{"compound": "YAl3Te6", "space_group": "No. 10", "system": "(2 0 -1) facet", "method": "r2SCAN+rVV10", "remark": "perhaps lowered by a distortion", "surface energy [J/m²]": 0.37}
{"compound": "Cs2Ca2BiSb", "space_group": "No. 11", "method": "r2SCAN+rVV10", "density [g/cm³]": 4.69, "energy above competing phases [meV/atom]": 53, "cohesive energy [eV/atom]": 2.81}
{"compound": "Ba2AgAs", "space_group": "No. 225", "method": "r2SCAN+rVV10", "volume [Å³ per atom]": 31.6}
{"compound": "Al12Si", "space_group": "Im-3", "method": "r2SCAN meta-GGA", "bulk modulus [GPa]": 80}
{"compound": "GeSb2O6", "space_group": "No. 149", "method": "r2SCAN+D4", "density [g/cm³]": 6.21, "energy above competing phases [meV/atom]": 98}
{"compound": "Y2GeO5", "space_group": "No. 15", "system": "(1 0 -1) facet", "method": "r2SCAN meta-GGA", "ionization potential [eV]": 7.17}
{"compound": "Zr3NbMoMnGe3", "space_group": "No. 71", "method": "r2SCAN meta-GGA", "largest atomic moment [μB]": 3.66, "magnetisation [T]": 0.00, "size of the spin polarisation at Fermi level [%]": 0.00, "lead of parallel spins over the best other order [meV per magnetic atom]": -60}
{"compound": "HgCrO4", "space_group": "No. 31", "method": "r2SCAN+U", "volume [Å³ per atom]": 14.7}
{"compound": "Cd10P2O4S9F4", "space_group": "No. 82", "system": "(0 0 1) facet", "method": "r2SCAN+rVV10", "semilocal ionisation energy [eV]": 7.55, "semilocal electron affinity [eV]": 5.86}
{"compound": "SbSiTe3", "space_group": "No. 148", "method": "HSE06 with spin-orbit coupling", "theoretical band gap [eV]": 0.66, "observed": "band gap = 0.6 eV (powder, optical absorption edge)"}
{"compound": "ScRhTe", "space_group": "No. 186", "method": "HSE06 hybrid DFT", "theoretical band gap [eV]": 0.06}
{"compound": "Cu3ZnScTe4", "space_group": "No. 215", "method": "HSE06 hybrid DFT", "theoretical band gap [eV]": 2.00}
{"compound": "Ni26Bi15S16", "space_group": "Pm", "system": "(001) surface", "method": "r2SCAN meta-GGA", "adsorption energy of H by r2SCAN [eV]": -0.27, "adsorption energy of CO by r2SCAN [eV]": -1.54, "adsorption energy of H less that of CO by r2SCAN [eV]": 1.27}
{"compound": "TcB6O12", "space_group": "P-1", "method": "r2SCAN+rVV10", "density [g/cm³]": 3.08, "energy above competing phases [meV/atom]": 115, "cohesive energy [eV/atom]": 6.37}
{"compound": "Ba3MoO6", "space_group": "No. 1", "method": "r2SCAN meta-GGA", "density [g/cm³]": 6.20, "energy above competing phases [meV/atom]": -11, "cohesive energy [eV/atom]": 5.70}
{"compound": "NaNi2Al2Ge2SbO12", "space_group": "C2", "method": "r2SCAN+U", "flatness of the equilibrium shape": 5.07, "share of the equilibrium shape on its main form of face [%]": 74, "mean surface energy of the equilibrium shape [J/m²]": 0.59}
{"compound": "Na2S2O7", "space_group": "No. 2", "method": "r2SCAN meta-GGA", "density [g/cm³]": 2.68, "energy above competing phases [meV/atom]": 6, "cohesive energy [eV/atom]": 4.28}
{"compound": "Al8CO4N4", "space_group": "No. 1", "method": "r2SCAN meta-GGA", "volume [Å³ per atom]": 11.2}
{"compound": "CuCdSb", "space_group": "F-43m", "method": "GGA-PBEsol", "energy of formation [eV per atom]": -0.01}
{"compound": "ZrTaOs2", "space_group": "Fm-3m", "system": "(110) surface", "method": "r2SCAN meta-GGA", "surface energy [J/m²]": 1.90}
{"compound": "orthorhombic LuFeO3", "method": "r2SCAN meta-GGA", "theoretical band gap [eV]": 1.68, "observed": "optical gap = 2.06 eV (orthorhombic perovskite, powder, UV-visible absorbance)"}
{"compound": "Mg2ZrO4", "space_group": "No. 91", "method": "r2SCAN meta-GGA", "energy of formation [eV per atom]": -3.24}
{"compound": "InGa3Ge2S2", "space_group": "Pc", "system": "(011) surface", "method": "r2SCAN meta-GGA", "surface energy [J/m²]": 0.57}
{"compound": "HgZnSi2As4", "space_group": "No. 82", "method": "r2SCAN meta-GGA", "shear modulus [GPa]": 41, "Young's modulus [GPa]": 104}
{"compound": "Al2WO6", "space_group": "No. 136", "method": "r2SCAN meta-GGA", "Fröhlich coupling α of the electrons": 2.23, "binding of the electrons' large polaron [meV]": 216.6, "mass of the electrons' large polaron [mₑ]": 1.675, "Fröhlich coupling α of the holes": 2.69, "binding of the holes' large polaron [meV]": 264.8, "mass of the holes' large polaron [mₑ]": 2.927}
{"compound": "NiTi11O24", "space_group": "No. 71", "method": "r2SCAN+U", "shear modulus [GPa]": 117, "Young's modulus [GPa]": 301}
{"compound": "CaBeO2", "space_group": "No. 122", "method": "r2SCAN meta-GGA", "shear modulus [GPa]": 57, "Young's modulus [GPa]": 149}
{"compound": "NaLuPt6Ag2B2", "space_group": "No. 160", "method": "r2SCAN meta-GGA", "volume [Å³ per atom]": 16.1}
{"compound": "Ni14Cu10Ag3", "space_group": "No. 164", "method": "r2SCAN meta-GGA", "density [g/cm³]": 9.38, "energy above competing phases [meV/atom]": 115, "cohesive energy [eV/atom]": 4.06, "states at Fermi level [per eV per atom]": 0.72}
{"compound": "RhPb", "space_group": "No. 191", "system": "(10-10) facet", "method": "RPBE", "adsorption energy of CO by RPBE [eV]": -1.83}
{"compound": "K2Cu2HfTe4", "space_group": "No. 21", "method": "r2SCAN meta-GGA", "net moment [μB per atom]": 0.00}
{"compound": "Hf2ON2", "space_group": "No. 15", "system": "(1 1 -1) facet", "method": "r2SCAN meta-GGA", "ionization potential [eV]": 4.56}